Simulation summary

| Crystal | Space group | measured | Functional | Remark | Theoretical band gap [eV] |
|---|---|---|---|---|---|
| MnKSb | P4/nmm, no. 129 | - | HSE06 | - | 1.76 |
| Ru₃LaB₂ | P6/mmm, no. 191 | - | r²SCAN | - | 0.00 |
| Pd₄MgBa₂Sb₃ | P4̄m2, no. 115 | - | r²SCAN | - | 0.00 |
| barium calcium tungsten oxide | R3̄, no. 148 | Ba2CaWO6 (I4/m): optical gap = 3.6 eV (at room temperature, from the onset of optical absorption) | HSE06 | - | 4.36 |
| NbTe₃ | P2₁/m, no. 11 | - | HSE06 | - | 0.00 |
| TlCdO(AsO4) | C2/c | - | HSE06 | - | 2.26 |
| Rb2Ni3S4 | Fmmm | - | HSE06 | - | 2.27 |
| Nb12InAl3 | Pmmm | - | r²SCAN | - | 0.00 |
| Ba₄AsSeBr₂ | P2/m, no. 10 | - | r²SCAN+rVV10 | - | 0.00 |
| TmLiK₂Cl₆ | P2₁/c, no. 14 | - | r²SCAN+rVV10 | 4f levels left out | 6.08 |
| NaHoPd6O8 | Pm-3 | - | HSE06 | 4f levels left out | 0.49 |
| Ag3NbSe4 | P-43m | - | HSE06 | - | 2.18 |
| MgBiKI₆ | P312, no. 149 | - | HSE06 | - | 3.50 |
| Cs2PuB2O7 | C2/c | - | HSE06 | - | 2.98 |
| CaPd5Si3 | Pnma | - | r²SCAN | - | 0.00 |
| Rh₃Sr₃P | C2/m, no. 12 | - | r²SCAN | - | 0.00 |